According to PET-OMat-S (machine-learned potential), MnO (R-3m) (+1% uniaxial strain along [11-20]) has an average volume per atom of 12 Å3/atom. When unstrained MnO (Fm-3m) is measured, the volume is 10.97 Å³/atom (diffraction).